Computed values

- MgZrCuRh [P-42m]: PBEsol V/N 16.1 Å³ per atom
- NdSF [P4/nmm]: PBEsol V/N 17.2 Å³ per atom; vs experiment: volume 17.76 Å³/atom (diffraction)
- Ba2ZnMoO6 [Fm-3m]: PET-OMat-S (machine-learned potential) V/N 13.8 Å³ per atom
- VCoGe [Pnma], ε_biax = -0.8% in the (001) plane: r²SCAN V/N 12.5 Å³ per atom
- Sn5Ge10C [P3m1]: r²SCAN V/N 25.2 Å³ per atom
- Sn4Si9C [Cm], -1.6% uniaxial strain parallel to [001]: HSE06 V/N 21.4 Å³ per atom
- RuCo3Ag [R3m], at 4 GPa: PBEsol V/N 12.2 Å³ per atom
- GeBi4STe6 [P-3m1]: rev-vdW-DF2 V/N 32.3 Å³ per atom
- ZrAg2Ga [Fm-3m]: r²SCAN V/N 17.9 Å³ per atom
- B2 IrAl [Pm-3m]: AM05+SOC V/N 13.3 Å³ per atom
- SnPbTi2O6 [Amm2]: MACE-MPA-0 (machine-learned potential) V/N 13.3 Å³ per atom
- Sn5Se4Te [I4/mmm]: PBEsol V/N 27.3 Å³ per atom
- InGaP2 [R3m]: PBEsol V/N 22.7 Å³ per atom
- C52H46O4 [P-1], 1 GPa: PET-MAD-S 1.6+D3(BJ) (machine-learned potential) V/N 8.6 Å³ per atom; vs experiment: C52H46O4 (P-1) at ambient pressure: volume 9.51 Å³/atom (100 K, diffraction)
- Sb2S3 [P21/m]: LDA V/N 23.9 Å³ per atom; vs experiment: Sb2S3 (Pnma): volume 24.22 Å³/atom (128 K, diffraction)
- La2TiZnAs2O2 [P-4m2]: r²SCAN V/N 19.3 Å³ per atom